First-principles data

compound	symmetry	functional	remark	result	experiment
NiSc2O5	P-1	r2SCAN+U	-	largest atomic moment 0.95 μB; magnetisation 0.00 T; lead of parallel spins over the best other order -3 meV per magnetic atom	-
Ag2InSbO6	P1	r2SCAN+rVV10	-	largest atomic moment 0.40 μB; magnetisation 0.00 T; lead of parallel spins over the best other order -34 meV per magnetic atom	-
Bi2CuCoO6	P1	r2SCAN+U+rVV10	-	largest atomic moment 0.99 μB; magnetisation 0.00 T; lead of parallel spins over the best other order -7 meV per magnetic atom	-
RuReO6	R-3	r2SCAN	-	largest atomic moment 0.99 μB; magnetisation 0.00 T; size of the spin polarisation at Fermi level 0.00 %; lead of parallel spins over the best other order -132 meV per magnetic atom	-
YMo5	C2/m	r2SCAN	the magnetic order is undecided	largest atomic moment 0.20 μB; magnetisation 0.01 T; size of the spin polarisation at Fermi level 1 %; lead of parallel spins over the best other order -1 meV per magnetic atom	-
Li2Ni3O5	C2/m	r2SCAN+U	the magnetic order is undecided	largest atomic moment 1.41 μB; magnetisation 0.27 T; size of the spin polarisation at Fermi level 100 %; lead of parallel spins over the best other order -18 meV per magnetic atom	-
SrLa2MnO6	P21/c	r2SCAN+U	the magnetic order is undecided	largest atomic moment 2.60 μB; magnetisation 0.25 T; lead of parallel spins over the best other order 0.0 meV per magnetic atom	-
FeRhO3	P63/mmc	r2SCAN+U	the magnetic order is undecided	largest atomic moment 3.76 μB; magnetisation 0.36 T; lead of parallel spins over the best other order -262 meV per magnetic atom	-
TiAlAs2	P3m1	r2SCAN+rVV10	the magnetic order is undecided	largest atomic moment 0.72 μB; magnetisation 0.00 T; size of the spin polarisation at Fermi level 0.00 %; lead of parallel spins over the best other order -3 meV per magnetic atom	-
PmUSn3	Pmmn	r2SCAN	4f moments left out	largest atomic moment 2.56 μB; magnetisation 0.00 T; size of the spin polarisation at Fermi level 0.00 %	-
Au2RuO5	P21/m	r2SCAN	-	largest atomic moment 0.77 μB; magnetisation 0.00 T; size of the spin polarisation at Fermi level 0.00 %; lead of parallel spins over the best other order -101 meV per magnetic atom	-
MnNH·NH3	P21/c	r2SCAN+rVV10	-	largest atomic moment 3.54 μB; magnetisation 0.00 T; lead of parallel spins over the best other order -688 meV per magnetic atom	-
CuMgAuO2	P4/mmm	r2SCAN	-	largest atomic moment 0.28 μB; magnetisation 0.00 T; size of the spin polarisation at Fermi level 0.00 %; lead of parallel spins over the best other order -12 meV per magnetic atom	-
Be4Ni3Al5O16	P1	r2SCAN+U	-	largest atomic moment 1.05 μB; magnetisation 0.15 T; lead of parallel spins over the best other order 2 meV per magnetic atom	-
Nb3Mn3BeSi2	P-62m	r2SCAN	-	largest atomic moment 3.13 μB; magnetisation 0.74 T; size of the spin polarisation at Fermi level 46 %; lead of parallel spins over the best other order 39 meV per magnetic atom	-
spinel ZnCr2S4	-	r2SCAN	-	largest atomic moment 2.77 μB; magnetisation 0.56 T; lead of parallel spins over the best other order 1 meV per magnetic atom	saturation moment per atom = 0.8571 μB (single crystal, in a saturating field, 1.5 K, pulsed-field magnetisation)
ScGa2CrSe6	Cm	r2SCAN+rVV10	-	largest atomic moment 2.93 μB; magnetisation 0.00 T; lead of parallel spins over the best other order -9 meV per magnetic atom	-
V2Mn4Si5	Ibam	r2SCAN	-	largest atomic moment 2.29 μB; magnetisation 0.00 T; size of the spin polarisation at Fermi level 0.00 %; lead of parallel spins over the best other order -12 meV per magnetic atom	-
Co2Ni3B2	C2/c	r2SCAN	the magnetic order is undecided	largest atomic moment 1.44 μB; magnetisation 0.58 T; size of the spin polarisation at Fermi level 33 %; lead of parallel spins over the best other order 1 meV per magnetic atom	-
CaTiP2O6	P21	r2SCAN+U	the magnetic order is undecided	largest atomic moment 0.70 μB; magnetisation 0.05 T; lead of parallel spins over the best other order -1 meV per magnetic atom	-
IrCu2Ag	P-6m2	r2SCAN	the magnetic order is undecided	largest atomic moment 0.41 μB; magnetisation 0.10 T; size of the spin polarisation at Fermi level 32 %; lead of parallel spins over the best other order 1 meV per magnetic atom	-
Ca2La6YNi3N9	C2/m	r2SCAN	the magnetic order is undecided	largest atomic moment 0.60 μB; magnetisation 0.07 T; size of the spin polarisation at Fermi level 86 %; lead of parallel spins over the best other order 3 meV per magnetic atom	-
PdCrSe3	P2/m	HSE06+D3	the magnetic order is undecided	largest atomic moment 3.00 μB; magnetisation 0.36 T; lead of parallel spins over the best other order 10 meV per magnetic atom	-
BiRuO4	C2/c	r2SCAN	-	largest atomic moment 1.35 μB; magnetisation 0.00 T; lead of parallel spins over the best other order -177 meV per magnetic atom	-